DFT results

Cd5S2SeTe2 (R3m)
functional: PET-MAD-S 1.6 (machine-learned potential)
remark: without LO-TO splitting
highest optical phonon frequency at Γ: 280 1/cm

Sn6SiO8 (P63mc)
functional: SevenNet-l3i5 (machine-learned potential)
volume: 19.1 Å^3/atom
observed: volume 18.77 Å³/atom (diffraction)

Pb2Hf2N3F3 (Pmmm), at 4 gigapascals
functional: PBE
maximum distance from Hf to its first-shell neighbors: 2.289 angstrom
change in cell volume: -3.044 %

rocksalt AlN
functional: WC
polycrystalline shear modulus in the Voigt-Reuss-Hill approximation: 234.6 GPa
Young's modulus (Voigt–Reuss–Hill average): 540.7 GPa
elastic constant C11: 457.2 GPa
elastic constant C12: 160.5 GPa
elastic constant C44: 318.9 GPa
observed: AlN (P63mc): shear modulus 131 GPa; AlN (hexagonal, P63mc): Young's modulus 350 GPa (ceramic)